Simulation summary

Calculations on Al₅O₆ (space group C2/m) with r2SCAN meta-GGA yield a density of 3.05 g/cm³, an energy above competing phases of 184 meV/atom, a cohesive energy of 6.01 eV/atom and a states at Fermi level of 0.07 per eV per atom. Calculations on TaGeSb (space group P4/nmm) with r2SCAN meta-GGA yield a density of 10.90 g/cm³, a cohesive energy of 5.00 eV/atom and a states at Fermi level of 0.286 per eV per atom. Calculations on the (10-13) surface of hexagonal Laves phase Mn2Co3Ge (space group P63/mmc) with r2SCAN meta-GGA yield a surface energy of 1.89 J/m2. Calculations on AlLiP₂Se₆ (space group P3̄1c) with r2SCAN meta-GGA yield a bulk modulus of 20 GPa. Calculations on TiGa₂Li₂GeO₈ (space group R3) with r2SCAN meta-GGA yield a volume of 12.7 Å³/atom. Calculations on a (011̄2)-oriented ScPtO₂ surface (space group R3̄m) with r2SCAN meta-GGA yield a work function of 4.48 eV. Calculations on Sn₇TiCr₈BiAs₇O₄₈ (space group C2) with r²SCAN+U yield a bulk modulus of 220 GPa. Calculations on W₆LaN₉ (space group P6̄2m) with r2SCAN meta-GGA yield a formation energy of -0.79 eV/atom. Calculations on beta-gallium(II) selenide with G0W0 with spin-orbit coupling yield a theoretical band gap of 2.20 eV. Experimentally, it has a band gap of 1.92 eV (powder, diffuse reflectance). With r2SCAN meta-GGA, we obtain for a (2 0 1̄)-oriented RhGa₂ScO₆ surface (space group P2₁/m) a surface energy of 0.88 J/m2. With r2SCAN meta-GGA, we obtain for Zr₈B₅AsN₄ (space group P6₃/mmc) a net magnetic moment of 0.00 μB/atom. With r2SCAN meta-GGA, we obtain for a (101̄0)-oriented AlGaN₂ surface (space group P3m1) a surface energy of 2.12 J/m2. Calculations on ZnCuLiSiS₄ (space group Pc) with HSE06 hybrid DFT yield a theoretical least direct gap of 3.67 eV. With r2SCAN meta-GGA, we obtain for Hf₃Ge (space group I4̄) a volume of 20.3 Å³/atom. Calculations on Hf₃GeSi₅ (space group Cmcm) with r2SCAN meta-GGA yield a shear modulus of 97 GPa and a Young's modulus of 234 GPa. Calculations on BaCuInS3 (space group Cmcm) with r²SCAN+rVV10 yield a bulk modulus of 62 GPa.